Computed values

At the HSE06 level, Au8Fe3 (C2/m, #12) shows a calculated electronic band gap of 0.0 eV.

At the HSE06 level, IrIn2 (Fddd) (+1.5% biaxial strain in the (001) plane) shows a calculated electronic band gap of 0.0 eV.

At the B3LYP+SOC level, Hg4Mg3Se7 (R3m, #160) (R3m order with 29% unlike pairs) shows a calculated electronic band gap of 0.7 eV.

At the r2SCAN level, ordered CdAlSi0.5Ge0.5O4F (C2, #5) (-0.8% uniaxial strain along [010]) shows a calculated electronic band gap of 3.4 eV.

At the HSE06 level, AgAlHfSe4 (I-4) shows a calculated electronic band gap of 2.7 eV.

At the HSEsol level, B19 MoPt (-1.5% biaxial strain in the (001) plane) shows a calculated electronic band gap of 0.0 eV.

At the PBEsol level, Mn2Co5Pt (P4mm) (+1% biaxial strain in the (110) plane) shows a calculated electronic band gap of 0.0 eV.

According to PBEsol, CdRhTe (F-43m) has a calculated electronic band gap of 0.0 eV.

Experimentally, unstrained Ag (Fm-3m) has a band gap of 0 eV (a metal, no gap). At the HSE06 level, Ag (Fm-3m) (+1.5% biaxial strain in the (111) plane, other dimensions held) shows a calculated electronic band gap of 0.0 eV.

At the HSE06+D3(BJ) level, C5H5NTe3 (P-1, #2) shows a calculated electronic band gap of 0.9 eV.

Measurements on O4TaY (P2/c) find an optical gap of 5.1 eV (at an unstated temperature, from absorption and luminescence, on a powder). At the HSE06 level, M'-type O4TaY (+2.4% shear strain between [010] and [001]) shows a calculated electronic band gap of 5.8 eV.

At the HISS level, BaSrZrMnO6 (F-43m) (spins up-up-down) shows a calculated electronic band gap of 4.2 eV.

According to r2SCAN, Ca2CoNi3 (C2/m, #12) (on the lattice of Ca2CoPt3) has a calculated electronic band gap of 0.0 eV.

As measured, unstrained SrCuO2 (phase not stated) has an optical gap of 1.8 eV (charge-transfer gap). According to rMS-RPBEl, infinite-layer SrCuO2 (P4/mmm) (+1.5% uniaxial strain along [001], other dimensions held) has a calculated electronic band gap of 0.0 eV.

At the HSEsol+SOC level, MoNbReSe8W (Pmm2, #25) shows a calculated electronic band gap of 0.0 eV.

At the HSE06 level, ordered PtGeTe0.5Se0.5 (P21, #4) (-2% uniaxial strain along [010]) shows a calculated electronic band gap of 0.6 eV.